Computed values

Formula, Space group, System, Functional, Remark, Result, experimental value
hexagonal WRe₆B₃, P6₃mc, -, r²SCAN, -, net moment 0.0 μB/atom, -
orthorhombic CsTcCl₅, Pmmn, -, r2SCAN+rVV10, -, density 3.58 g/cm³; energy above competing phases 93 meV/atom; cohesive energy 3.43 eV/atom, -
orthorhombic MoO₂(OH), Cmc2₁, -, rev-vdW-DF2, -, largest atomic moment 0.18 μB; magnetisation 0.00 T; lead of parallel spins over the best other order -12 meV per magnetic atom, -
trigonal MoCl₃, P3̄1c, -, r2SCAN+U+rVV10, -, density 3.46 g/cm³; energy above competing phases -314 meV/atom, "MoCl3 (α, C2/m): density = 3.74 g/cm³"
orthorhombic NaBeN, Pnma, -, HSE06, -, calculated least direct gap 3.02 eV, -
orthorhombic PbBiO₂F, Pnma, -, HSE06, -, calculated least direct gap 4.13 eV, -
orthorhombic KMn₂F₆, Ima2, -, r2SCAN+U, -, energy of formation -2.9 eV/atom, -
FeTiN2, I41/amd, -, r²SCAN, -, volume 9 Å³/atom, -
monoclinic Li₃Ni₅O₁₀, C2/m, -, r2SCAN+U, -, calculated band gap 0.7 eV, -
monoclinic K₂CuPdCl₆, P2₁, -, r2SCAN+rVV10, the magnetic order is undecided, net moment 0.1 μB/atom, -
PdCuSn, P63/mmc, compare: mixture, RPBE against the same mixture, -, energy in RPBE above the mixture of its competing phases 135 meV per atom, -
orthorhombic LuPtSi, Pnma, -, r²SCAN, -, density 12.44 g/cm³; cohesive energy 6.16 eV/atom; states at Fermi level 0.35 per eV per atom, -
monoclinic RbLiTeO₄, P2₁/m, -, r2SCAN+rVV10, -, density 4.53 g/cm³; energy above competing phases 31 meV/atom; cohesive energy 3.96 eV/atom, -
hexagonal MgTaB₄, P6/mmm, -, PBE, -, calculated band gap 0.0 eV, -
cubic Rb₄F₇, I23, -, r²SCAN, -, largest atomic moment 0.49 μB; magnetisation 0.16 T; lead of parallel spins over the best other order 3 meV per magnetic atom, -
orthorhombic Ba₂BeSe₂F₂, Ibam, -, HSE06, -, calculated band gap 4.0 eV, -
Pb2HfTiO6, R3m, compare: mixture, PBE against the same mixture, -, energy in PBE above the mixture of its competing phases 25 meV per atom, -
orthorhombic K₃Fe₈F₂₄, Cmmm, -, r2SCAN+U+rVV10, -, density 3.36 g/cm³; energy above competing phases 46 meV/atom; states at Fermi level 0.30 per eV per atom, -
cubic BiPtSe, P2₁3, -, r²SCAN, -, shear modulus 36 GPa; Young's modulus 95 GPa, -
tetragonal MgBeSiO₄, I4̄, -, r²SCAN, -, density 2.92 g/cm³; energy above competing phases 54 meV/atom; cohesive energy 6.07 eV/atom, -
SrCaSi2P4, I-4, -, r2SCAN+rVV10, -, bulk modulus 63 GPa, -
Tl3CrBrCl4, C2, -, r2SCAN+U+rVV10, -, volume 28 Å³/atom, -
monoclinic Fe(SCN)₂, C2/m, -, r2SCAN+rVV10, -, density 2.49 g/cm³; energy above competing phases 365 meV/atom; cohesive energy 5.05 eV/atom, -
Sr2RuSi3, Fmmm, -, PBE, -, net moment 0.0 μB/atom, -
monoclinic Mn₂O₃, C2/c, -, r2SCAN+U, -, largest atomic moment 3.35 μB; lead of parallel spins over the best other order -30.1 meV per magnetic atom, "Mn2O3 (Pbca): ordered moment = 3.5 μB (for Mn, 2 K, neutron powder diffraction)"
orthorhombic BaSrZrO₄, Aem2, -, r²SCAN, -, energy of formation -3.4 eV/atom, -
CuH, F-43m, no spin, r2SCAN+rVV10, -, energy of formation 0.1 eV/atom, CuH (P63mc): formation enthalpy = 5.1 kcal/mol (298 K)
trigonal Ca₂H₃Br, P3̄m1, -, r2SCAN+rVV10, -, energy of formation -1.1 eV/atom, -
NiTa2N2, I4/mmm, -, r²SCAN, -, bulk modulus 303 GPa, -
tetragonal La₂Sb, I4/mmm, -, r2SCAN+rVV10, -, volume 32 Å³/atom, volume = 32.32 Å³/atom (diffraction)
trigonal LiZnCrF₆, P312, -, r2SCAN+U, -, net moment 0.3 μB/atom, -
cubic Na₃AlH₆, Fm3̄m, -, HSE06, -, calculated band gap 3.5 eV, -